Compound  Space group  System  Theory  Remark  Result  measured
Co3ZnF8  P2/m  -  DFT (r2SCAN)  -  net spin moment 0.75 μB/atom  -
Ga1 In1 La2 O6  R-3  -  LDA (VWN)  -  conduction-band effective mass 0.53 m₀  -
Al3 As7 Ga4  Cm  neutral gallium vacancy (site 4 of 4), 42 atoms/cell  DFT-PBE  doubtful  net μ_spin per cell 0.992 μB  -
HfNbCN  R3m  (11-20) surface, 4.8 Å film  DFT-PBE  -  work function φ 3.69 eV  -
S3 Se3 Sn2 V1  Cm  two-dimensional crystal, N = 2 layers  r2SCAN+rVV10  -  largest single-site spin moment (m_max) 1.257 μB  -
CdZnTe2  R3m  (11-20) surface, 4.5 Å film  PBEsol+D3(BJ)  -  E_vac − E_CBM 3.41 eV  -
Ir2 Mo1 O10 W1  Cm  -  DFT (LDA)  -  average volume per atom 12.7 A^3/atom  -
Co1 O1 S1  P3m1  -  DFT-PBEsol  -  calculated band-gap energy 0.00 eV  -
CdAs2 (cadmium diarsenide)  I4122  neutral hydrogen interstitial, 24 atoms/cell  DFT (r2SCAN)  -  calculated maximum gap around the Fermi energy 0.656 eV; calculated energy of the lowest unoccupied state relative to the highest occupied state 0.000 eV  undoped CdAs2 (I4122): band gap = 1.0 eV (298 K)
Hf2ZrTiSi4  Pm  As substituting for Si (site 1 of 4), 1 in 16  DFT (r2SCAN)  doubtful: it includes the strain energy of another functional's geometry  substitution energy E_sub 0.33 eV  -
MoReS2Te2  Imm2  (110) surface, 5.1 Å film  DFT-PBE  -  DOS within ~0.2 eV of E_F 0.396 states/eV per atom  -
Al1 Ga1 In2 O6  R3  -  HSE06@PBE  -  calculated maximum gap around the Fermi energy 3.383 eV; calculated energy of the lowest unoccupied state relative to the highest occupied state 3.383 eV  -
MgZnGe4O10  Amm2  -  DFT-PBE  -  conduction-band effective mass 0.25 m₀  -
AlSb (aluminum antimonide)  I-4m2  (100) slab, 21.7-Å-thick slab  DFT-PBEsol  -  DOS within ~0.2 eV of E_F 0.350 states/eV per atom  -
Mo1 S1 Se1  P-6m2  neutral sulfur vacancy, 24-atom simulation cell, with respect to the elemental phases  PBE+D3(BJ)  -  formation energy E_f 3.54 eV  -
F2 Hf1 Te1  P4/mmm  -  PET-MAD-S 1.6 (machine-learned potential)  -  average volume per atom 24.0 A^3/atom  -
B2 Cr1 W1  Amm2  -  DFT (LDA)  -  DOS within ~0.2 eV of E_F 0.558 states/eV per atom; mean carrier speed at the Fermi energy 4.251 10⁵ m/s  -
RuPtAuCu  Pmm2  (110) surface, 9.0 Å film  DFT (r2SCAN)  -  net spin moment 0.40 μB/atom  -
CuO (cupric oxide)  P42/mmc  (101) slab, 5.0-Å-thick slab  DFT-PBEsol  -  mean NN distance 1.849 Å; vertical distance between the film's topmost and bottommost nuclei 3.542 Å; separation of the closest pair of atoms 1.824 Å  -
Ge3Si  R3m  (11-20) surface, 6.0 Å film, hydrogen-capped  MS2  -  ionisation energy 4.89 eV  -
Cd1 S2 Sn1  R3m  two-dimensional crystal, N = 3 layers  PBEsol+D3(BJ)  -  calculated minimum direct band gap 0.633 eV  -
Si6 Ta2 Zr1  C222  -  DFT (r2SCAN)  -  ΔH_f -0.47 eV atom⁻¹  -
NaTh3  Pm-3m  (111) surface, 5.7 Å film  DFT (r2SCAN)  doubtful  vertical distance between the film's topmost and bottommost nuclei 4.136 Å  -
Ta2NbC3  Immm  (001) surface, 9.5 Å film  DFT (LDA)  -  work function φ 4.37 eV  -
Cd3 S2 Se1  Imm2  -  DFT (r2SCAN)  -  calculated band-gap energy 1.29 eV  -
Zr (zirconium)  Fm-3m  (111) slab, 7.7-Å-thick slab  DFT-PBE  -  DOS within ~0.2 eV of E_F 1.789 states/eV per atom  -
Se2 Ta1 Te2 W1  P3m1  bismuth incorporated on the selenium sublattice (next to 3 W), 1 out of 8  optB88-vdW  doubtful  DOS within ~0.4 eV of E_F 0.520 states/eV per atom  -
Co1 Ir3 W2  R-3m  -  rVV10  not the ground state; doubtful: it includes the strain energy of another functional's geometry  ΔH_f 0.20 eV atom⁻¹  -
(100) Ga1 Se1 Te1 Tl1 surface  P4/mbm  12.7-Å-thick slab  HSE06@PBE  -  ionisation energy 5.79 eV  -
hcp magnesium  P63/mmc  -  PET-OMAD-S (machine-learned potential)  -  average volume per atom 22.4 A^3/atom  volume = 23.24 Å³/atom (diffraction)
3R-MoSe2  R3m  -  rVV10  doubtful: it includes the strain energy of another functional's geometry  ΔH_f -0.55 eV atom⁻¹  MoSe2 (P63/mmc): formation enthalpy = -234.2 kJ/mol, or -0.8091 eV/atom (powder, 298.15 K, fluorine-combustion calorimetry)
SrZrO3 (strontium zirconate)  Pnma  (001) slab, 11.7-Å-thick slab  MACE-MPA-0 (machine-learned potential)  -  specific surface energy 1.04 J m-2  -